Th6Mn23 (Fm-3m): calculated and measured properties

Volume. Calculations give 18.33 Å³/atom with DFT (r2SCAN). In the lab it is 16.93 Å³/atom (diffraction).